[RPBE] KEuGeS4 (P21): volume = 29.5 Å³ per atom [lab value: volume 25.33 Å³/atom (167 K, diffraction)]
[r2SCAN+rVV10] Mn2Mo3O8 (P63mc): volume = 11.3 Å³ per atom [lab value: volume 11.48 Å³/atom (293 K, diffraction)]
[DFT-PBE] AuRbCl4 (C2/c): volume = 32.8 Å³ per atom [lab value: volume 29.33 Å³/atom (diffraction)]
[BEEF-vdW] rhombohedral perovskite CsGeI3: volume = 48.6 Å³ per atom [lab value: volume 42.79 Å³/atom (293 K, diffraction)]
[DFT-r2SCAN] ScCl3 (R-3): volume = 27.6 Å³ per atom [lab value: volume 26.11 Å³/atom (293 K, diffraction)]
[revPBE+D3] fcc Sr: volume = 52.8 Å³ per atom [lab value: volume 56.32 Å³/atom (diffraction)]
[B3LYP] Ho2Ba3P4S16 (Pbcn): volume = 27.0 Å³ per atom [lab value: volume 24.58 Å³/atom (293 K, diffraction)]
[vdW-DF-cx] rock-salt BaO (Fm-3m): volume = 20.8 Å³ per atom
[SCAN] Na2SiO3 (Cmc21): volume = 12.5 Å³ per atom [lab value: volume 12.58 Å³/atom (diffraction)]
[DFT (LDA)] alpha-Sb2O3: volume = 15.9 Å³ per atom [lab value: volume 17.34 Å³/atom (diffraction)]
[revPBE+D3] Au (Fm-3m): volume = 16.9 Å³ per atom [lab value: volume 16.96 Å³/atom (diffraction)]
[RPBE] BN (F-43m): volume = 6.0 Å³ per atom [lab value: volume 5.91 Å³/atom (diffraction)]
[BEEF-vdW] PrB6 (Pm-3m): volume = 10.2 Å³ per atom [lab value: volume 10.00 Å³/atom (diffraction)]
[DFT-PBE] MnCo2Ge (Fm-3m): volume = 11.8 Å³ per atom
[r2SCAN, at 300 K with vibrations] pyrite-type NiS2 (Pa-3): volume = 15.6 Å³ per atom [lab value: volume 15.24 Å³/atom (135 K, diffraction)]
[SCAN] Cd3Cs2Te4 (Ibam): volume = 38.8 Å³ per atom [lab value: volume 37.08 Å³/atom (diffraction)]
[vdW-DF2] Ruddlesden-Popper Zr2Ba3S7 (P42/mnm): volume = 28.6 Å³ per atom [lab value: volume 26.32 Å³/atom (153 K, diffraction)]
[optB88-vdW] P-phase NaNbO3 (Pbcm): volume = 12.0 Å³ per atom [lab value: volume 11.89 Å³/atom (diffraction)]
[PBE+D3] matlockite-type BaClF: volume = 23.2 Å³ per atom [lab value: volume 23.56 Å³/atom (diffraction)]
[rVV10] chalcopyrite CdSnAs2 (I-42d): volume = 29.9 Å³ per atom
[MS2] Cr5B3 (I4/mcm): volume = 9.0 Å³ per atom [lab value: volume 9.18 Å³/atom (diffraction)]
[B3LYP] orthorhombic Cr3C2: volume = 9.4 Å³ per atom [lab value: volume 8.98 Å³/atom (diffraction)]
[DFT-r2SCAN] V5Si3 (I4/mcm): volume = 12.8 Å³ per atom [lab value: volume 13.21 Å³/atom (diffraction)]
[r2SCAN+rVV10] TiCl4 (P21/c): volume = 28.7 Å³ per atom [lab value: volume 29.62 Å³/atom (150 K, diffraction)]
[DFT-HSE06] MnFe2Si (Fm-3m): volume = 13.0 Å³ per atom [lab value: volume 10.92 Å³/atom (diffraction)]
[DFT-r2SCAN] NaBO2 (R-3c): volume = 10.8 Å³ per atom [lab value: volume 11.08 Å³/atom (diffraction)]
[DFT-PBEsol] Bi2Mo3O12 (P21/c): volume = 13.9 Å³ per atom [lab value: volume 14.13 Å³/atom (296 K, diffraction)]
[HSEsol] alpha-ThC2: volume = 15.2 Å³ per atom [lab value: volume 14.69 Å³/atom (diffraction)]
[vdW-DF3-opt2] α-Fe2O3: volume = 9.8 Å³ per atom [lab value: volume 10.04 Å³/atom (diffraction)]
[DFT-PBEsol] In2Zn3S6 (P3m1): volume = 21.1 Å³ per atom [lab value: volume 22.29 Å³/atom (diffraction)]
[PET-OMat (a learned potential that was trained on PBE), at its own relaxed structure and not DFT's] HfAg (P4/nmm): volume = 19.6 Å³ per atom
[DFT-PBE] CsCl-type AlSc: volume = 19.3 Å³ per atom